r²SCAN gives orthorhombic ordered Hf<sub>2</sub>ZrAl<sub>0.75</sub>Ga<sub>0.25</sub> (Fmm2, No. 42) a density of states within about 0.4 eV of the Fermi energy of 0.857 states/eV per atom and a mixing enthalpy with respect to Pmm2 Hf<sub>2</sub>ZrAl and Pmm2 Hf<sub>2</sub>ZrGa of 0.654 meV/atom.

vdW-DF-cx gives a neutral In vacancy defect (Vac<sub>In</sub>) (next to 1 Ga and 3 S) in trigonal ordered In<sub>0.5</sub>Ga<sub>0.5</sub>S<sub>0.75</sub>Se<sub>0.25</sub> (P3m1, No. 156) (32-atom cell, from the pure elements) (remark: doubtful: it includes the strain energy of another functional's geometry) an energy of formation of 2.47 eV.

GW (G0W0 from PBE) predicts that orthorhombic ordered Mg<sub>0.5</sub>Hg<sub>0.5</sub>Se<sub>0.25</sub>S<sub>0.75</sub> (Fmm2, No. 42) has a theoretical band-gap energy of 1.68 eV.

In experiments on LiGaO2 (Pna21), the optical gap is 5.6 eV (at an unstated temperature, on a sample made by ion exchange). HSE06@PBE predicts that the α-lithium metagallate (11-20) surface (R-3m, No. 166) (5.8 Å film) has a theoretical E<sub>g</sub>^dir of 4.274 eV.

PBE gives the tetragonal BaAg<sub>2</sub>As<sub>2</sub> (1 0 0) surface (I4/mmm, No. 139) (4.5 Å film) (remark: doubtful) a WF of 2.56 eV.

PBEsol predicts that monoclinic ordered Sc<sub>1.5</sub>Al<sub>1.5</sub>BN<sub>4</sub> (Pm, No. 6) has a cell volume per atom of 10.6 Å³/atom.

As measured, Ta (Im-3m) has a mean surface energy of 2.5 J/m² (solid-vapor, at the melting point). optB88-vdW predicts that the cubic elemental tantalum (1 1 0) surface (Im-3m, No. 229) (13.9 Å film) (remark: doubtful: it includes the strain energy of another functional's geometry) has a surface energy γ of 2.56 J/m2.

PBE predicts that neutral antisite Ti on the Fe sublattice (Ti<sub>Fe</sub>) in monoclinic LiFeTiO<sub>4</sub> (C2, No. 5) (28-atom cell) has a net spin magnetisation per cell of 4.045 μB and a largest atomic spin magnetic moment of 3.692 μB.

When AlN (P63mc) is measured, the ionisation energy is 9.5 eV (air-exposed epitaxial film, unchanged after sputter and anneal, synchrotron ARUPS). PBE+D3(BJ) predicts that the (10-10) surface of wurtzite AlN (P63mc) (8.1 Å film) has an ionization potential (IP) of 5.62 eV.

PBEsol gives orthorhombic WV<sub>3</sub>O<sub>8</sub> (Pmmm, No. 47) a total magnetic moment per atom of 0.34 μ_B/atom.

r²SCAN gives the monoclinic ordered AlP<sub>0.5</sub>As<sub>0.5</sub> (0 1 0) surface (Cm, No. 8) (7.9 Å film) (remark: doubtful: it includes the strain energy of another functional's geometry) a surface energy γ of 0.92 J/m2.

WC predicts that a (110)-oriented slab of VFe (about 10 Å thick, with Co for the outermost V) (remark: doubtful) has a total magnetic moment per atom of 0.99 μ_B/atom.

PET-OMat-S (machine-learned potential) predicts that a neutral N interstitial (N<sub>i</sub>) in rhombohedral Zr<sub>3</sub>Si<sub>3</sub>N<sub>8</sub> (R3, No. 146) (28-atom cell, from the pure elements) has an energy of formation of 2.56 eV.

LDA gives SnCN2H5I2Br (Pm) a density ρ of 3.723 g cm⁻³, a nearest-neighbor distance averaged over all atoms of 1.616 Å, a unit-cell edge length a of 5.757 Å, a lattice constant b of 6.283 Å, a c of 6.140 Å and an angle between the a and c axes of the conventional cell of 92.46 degrees.

LDA predicts that a sheet of BiSbTe3 (P2/m) (2 layers) has an EA of 4.42 eV.

MACE-MPA-0 (machine-learned potential) predicts that a neutral N vacancy defect (Vac<sub>N</sub>) (next to 2 Al and 4 Sc) in cubic ordered Sc<sub>0.75</sub>Al<sub>0.25</sub>N (Pm-3m, No. 221) (32-atom cell, from the pure elements) has an energy of formation of 2.40 eV.

RPBE predicts that the orthorhombic ordered Mg<sub>0.8</sub>Zn<sub>0.2</sub>O (0 0 1) surface (Immm, No. 71) (22.4 Å film) (remark: doubtful: it includes the strain energy of another functional's geometry) has a surface energy γ of 2.17 J/m2.

HSE06 gives monoclinic ordered Cd<sub>0.75</sub>Hg<sub>0.25</sub>Te<sub>0.25</sub>S<sub>0.75</sub> (Cm, No. 8) (remark: doubtful: it includes the strain energy of another functional's geometry) a mixing enthalpy with respect to Cm Cd<sub>3</sub>HgTe<sub>4</sub> and Cm Cd<sub>3</sub>HgS<sub>4</sub> of 35.05 meV/atom.

r2SCAN+rVV10 gives monoclinic NbWS<sub>2</sub>Se<sub>2</sub> (Pm, No. 6) a density of states within about 0.4 eV of the Fermi energy of 0.432 states/eV per atom.

PBEsol predicts that rhombohedral Fe<sub>4</sub>Co (R-3m, No. 166) (remark: doubtful) has an E<sub>form</sub> of 0.08 eV atom⁻¹.

r²SCAN gives neutral antisite Cu on the Sb sublattice (Cu<sub>Sb</sub>) in famatinite-type Cu<sub>3</sub>SbSe<sub>4</sub> (32-atom cell, from the pure elements) an energy of formation of 0.37 eV.

PBEsol gives a neutral Si vacancy defect (Vac<sub>Si</sub>) in β-trisilicon tetranitride (28-atom cell) (remark: doubtful: the moment doesn't fit the electron count, so bands are partly filled on this k-mesh) a net spin magnetisation per cell of 3.694 μB and a largest atomic spin magnetic moment of 0.652 μB.

HSE06 predicts that the rhombohedral Al<sub>2</sub>CTe (11-20) surface (R3m, No. 160) (5.4 Å film) (remark: doubtful: the step to a band edge, which was taken from another method's bands, may not hold here) has a theoretical band-gap energy of 0.80 eV.

PBE gives neutral antisite Fe on the La sublattice (Fe<sub>La</sub>) in tetragonal La<sub>2</sub>RuFeSi<sub>2</sub> (P-4m2, No. 115) (24-atom cell) a density of states within about 0.4 eV of the Fermi energy of 0.771 states/eV per atom, a spin polarization P close to the Fermi level of -10.29 %, a net spin magnetisation per cell of 3.78 μB and a largest atomic spin magnetic moment of 2.939 μB.

PBE gives the zinc blende Sn<sub>0.5</sub>Ge<sub>0.5</sub> (1 1 0) surface (6.6 Å film, hydrogen-capped) a film thickness t between the outermost non-hydrogen atom centers of 4.292 Å and a shortest distance between non-H atoms of 2.660 Å.

MACE-MPA-0 (machine-learned potential) gives a neutral O vacancy defect (Vac<sub>O</sub>) (site 2 of 3) in orthorhombic tantalum(V) oxide (Cmmm, No. 65) (28-atom cell, Ta-rich) an energy of formation of 1.41 eV.

r²SCAN predicts that Sn2Si4C5Ge (Cm) has an E<sub>form</sub> of 0.36 eV atom⁻¹.

MACE-MPA-0 (machine-learned potential) predicts that the tetragonal LiCuIn<sub>4</sub> (1 0 0) surface (I422, No. 97) (10.1 Å film) has a surface energy γ of 0.48 J/m2.

PBE predicts that the tetragonal RhCuAl<sub>4</sub> (1 0 0) surface (I422, No. 97) (6.0 Å film) (remark: doubtful) has a density of states within about 0.2 eV of the Fermi energy of 0.403 states/eV per atom.

r²SCAN predicts that hexagonal Hf<sub>5</sub>Ga<sub>3</sub> (P6<sub>3</sub>/mcm, No. 193) has a density of states within about 0.4 eV of the Fermi energy of 0.632 states/eV per atom.

PBEsol predicts that a neutral Ti-on-Cr antisite in TiCrC2 (R-3m) (28-atom cell, from the pure elements) has an energy of formation of -1.67 eV.

HSE06@PBE predicts that the monoclinic ordered Ge<sub>0.5</sub>Si<sub>0.5</sub>O<sub>2</sub> (0 0 1) surface (P2<sub>1</sub>, No. 4) (14.1 Å film) has a theoretical band-gap energy of 4.84 eV.